Calculated properties

* monoclinic F8Ga2Pd in C2/m, #12, under 4 GPa: PBEsol+DMFT maximum dynamically screened moment of a d shell in the paramagnetic state 1.877 μB, largest instantaneous d-shell magnetic moment 1.907 μB
* Zr2SiC in P63/mmc, on the lattice of Zr2GaC: DFT (LDA) N(E) within ~0.2 eV of EF 0.364 states/eV per atom
* triclinic AsSc4Se3Te in P1, #1, ordered Cm structure: HISS theoretical band gap 0.0 eV
* orthorhombic MgNiO2 in Pmmm, #47: hybrid DFT (HSE06) average electron effective mass 1.08 mₑ
* cubic O6Pb2SnTi in Fm-3m, #225: SevenNet-l3i5 (machine-learned potential) volume per atom 13 Å³/atom
* L10 FeNi, +2.4% axial strain in the [001] direction: WC magnetic moment 1.6 μB/atom [lab value: unstrained FeNi (alloy, Fm-3m): saturation moment per atom 1.64 μB (magnetic induction)]
* monoclinic Al5Rh2Ti in P2/m, #10: DFT (PBEsol) volume per atom 15 Å³/atom
* Ir8Cu in I4/mmm: PET-OMat-S (machine-learned potential) B0 300 GPa
* rhombohedral Co3GaSc2 in R-3m, #166: PBEsol+DMFT maximum dynamically screened moment of a d shell in the paramagnetic state 0.293 μB, largest instantaneous d-shell magnetic moment 1.450 μB, QP mass enhancement 1.419
* CeScNi2Bi2 in P-4m2: DFT (PBEsol) spin polarization P close to the Fermi level 76.51 %, largest atomic spin magnetic moment 0.677 μB
* rhombohedral CsNa2Sb in R-3m, #166: PET-OMat-S (machine-learned potential) volume per atom 40 Å³/atom
* rhombohedral Al4As3In3P4 in R3m, #160, under 3 GPa: hybrid DFT (HSE06) lattice parameter along the a axis 3.998 Å, lattice parameter c 69.10 Å, D_calc 4.172 g/cm^3, mean nearest-neighbour distance 2.426 Å, minimum first-shell distance around P 2.349 Å, distance from phosphorus to the furthest atom in its first coordination sphere 2.523 Å